First-principles data

## ideal beta-cristobalite GeO2, fixed TiO2 cell
DFT (LDA) results
remark: doubtful
average ε∞: 2.877
zero-frequency electronic refractive index (directional average): 1.696
observed: unstrained GeO2 (P42/mnm): electronic permittivity = 4.1 (in the basal plane); unstrained GeO2 (phase not stated): refractive index = 2.016 (at 589 nm, 6-coordinate polymorph)

## cubic perovskite MoO3Pb, at 6 GPa
DFT (PBEsol) results
mean atomic volume: 12.2 Å³/atom

## rhombohedral FOY in R-3m, #166
PET-MAD-S 1.6 (machine-learned potential) results
mean atomic volume: 13.2 Å³/atom
observed: volume = 13.10 Å³/atom (diffraction)

## luzonite Ga0.75Al0.25As in P-43m, #215, at 6 GPa
GW (G₀W₀@PBE) results
calculated VBM–CBM gap: 1.64 eV
observed: Ga0.75Al0.25As (alloy, F-43m): band gap = 1.81 eV (film, 300 K, direct, reflectivity)